Simulation summary

| compound | symmetry | method | volume [Å³/atom] | measured |
|---|---|---|---|---|
| Sr4FeCo3N8 | Cm | optPBE-vdW | 14.2 | - |
| SnZrO₃ | P4mm | MACE-MPA-0 (machine-learned potential) | 15.2 | - |
| Mn5B2Ge | I4/mcm | PET-OMat-S (machine-learned potential) | 10.4 | - |
| TiW2Mn | F-43m | DFT-r2SCAN | 14.5 | - |
| Ca₂InGaP₂ | P4mm | MACE-MPA-0 (machine-learned potential) | 24.5 | - |
| CaRuC | P4/nmm | DFT-PBEsol | 18.5 | - |
| Au₅Ga₂Pb₂ | C2/m | DFT-r2SCAN | 21.4 | - |
| TiPtCo₂ | P2₁/m | DFT-r2SCAN | 13.1 | - |
| Pb₄CdSeSTe₃ | Cm | DFT-r2SCAN | 30.8 | - |
| Zr₂Ag₃PdSn₂ | Pn3̄m | DFT-r2SCAN | 19.1 | - |
| Th2NAsO | P2/m | DFT-PBEsol | 19.4 | - |
| zircon-type HfSiO₄ | - | DFT-PBEsol | 10.8 | volume 10.73 Å³/atom (diffraction) |
| Ag₂PdSnF₈ | P1̄ | DFT-r2SCAN | 15.1 | - |
| Gd2Pd4Si3Ge | Amm2 | DFT-PBEsol | 17.1 | - |
| Sr₄ZnCdO₆ | C2/m | MACE-MPA-0 (machine-learned potential) | 16.1 | - |
| Ti3Ga | Pm-3m | PET-MAD-S 1.6 (machine-learned potential) | 16.2 | Ti3Ga (P63/mmc): volume 16.54 Å³/atom (diffraction) |
| TiIrCo₄ | F4̄3m | DFT-PBEsol | 11.7 | - |
| CdHg2S3 | Cmc21 | DFT (LDA) | 24.6 | - |
| Sr5CaO6 | C2/m | DFT-HSE06 | 16.7 | - |
| MoZnInF6 | P312 | DFT-r2SCAN | 17.1 | - |
| MgZn₄Cd₃S₂Se₂Te₄ | P1 | DFT-HSE06 | 27.6 | - |
| CuC4N2H4Cl2 | C2/m | r2SCAN+D3(BJ) | 11.3 | volume 11.75 Å³/atom (295 K, diffraction) |
| HfNi₂Ru₄Zn | Amm2 | DFT-r2SCAN | 13.7 | - |
| Sn3Ge5 | P-43m | DFT-PBEsol | 27.1 | - |
| TiCoNiAl5 | I4mm | HSE12s | 13.4 | - |
| NaLiMnI₃Br | P1 | DFT-HSE06 | 40.3 | - |
| Sr₅TaSb₃O₁₅ | P3m1 | DFT-HSE06 | 13.3 | - |
| CsRhSe₂ | R3m | DFT-PBEsol | 24.8 | - |
| KNa₃Ag₂SbBi | Pm | DFT-PBEsol | 28.2 | - |
| Sc4Co2Cu | R-3m | MACE-MPA-0 (machine-learned potential) | 17.6 | - |
| Zr₄CuAu₃AlGa₃ | R3m | MACE-MPA-0 (machine-learned potential) | 20.3 | - |
| BaZn₂AlSn | I4mm | PET-MAD-S 1.6 (machine-learned potential) | 24.0 | - |